Calculated properties

Calculations on YLaSeS (R3m) with DFT-r2SCAN yield a lattice constant a of 4.080 Å, a lattice constant c of 20.56 Å, a density of 5.695 g/cm³, a mean distance to the nearest neighbour of 2.830 Å and a shortest distance between two atoms of 2.739 Å. With ωB97X, we obtain for wolframite indium niobate a calculated widest gap near the Fermi level of 9.900 eV and a calculated gap between filled and empty levels of 9.900 eV. With DFT-HSE06, we obtain for Br substituting for O in alpha-AgGaO2 (R-3m) (7.14% Br) a calculated widest gap near the Fermi level of 1.517 eV and a calculated gap between filled and empty levels of 0.000 eV. As measured, undoped AgGaO2 (3-layer polytype, R-3m) has a band gap of 2.5 eV (powder, diffuse reflectance). With r²SCAN+rVV10, we obtain for Mo2W5Nb (I4/mmm) a density of states within about 0.4 eV of the Fermi level of 0.416 states/eV per atom. With SG4, we obtain for the (10-10) surface of Sr2Pt3Zn6 (P-62m) (13.3 Å film) a density of states within about 0.2 eV of the Fermi level of 0.423 states/eV per atom. Calculations on a Fe_Si center in silica (SiO2) (I-42d) (Fe doping level: 12.5%) with DFT-PBEsol yield a net spin moment of the cell of 4 μB and a largest spin moment on one atom of 2.872 μB. With DFT-PBEsol, we obtain for the (110) surface of IrNiCu2 (P4mm) (9.2 Å film) a density of states within about 0.2 eV of the Fermi level of 1.268 states/eV per atom. Calculations on a Sn_Al center (site 2 of 4) in Al4Cu3Ti7 (P4mm) (Sn doping level: 25%) with r²SCAN-L yield a density of states within about 0.4 eV of the Fermi level of 1.003 states/eV per atom. With HSE03, we obtain for a neutral N interstitial in Zr3N2S (P63/mmc) (48-atom cell) a density of states within about 0.4 eV of the Fermi level of 0.287 states/eV per atom. Calculations on CuCo (P4/nmm) with MACE-MPA-0 (machine-learned potential) (remark: without LO-TO splitting) yield a top optical phonon of 231 cm⁻¹. With DFT-PBEsol, we obtain for a Zn_W center in barium tungstate (BaWO4) (C2/c) (sublattice concentration 1/4) a net spin moment of the cell of 4 μB and a largest spin moment on one atom of 0.762 μB. Calculations on the (110) surface plane of Al5Ni2CoRu2 (P4mm) (d_slab = 4.2 Å) with HSEsol yield a calculated band gap of 0.00 eV.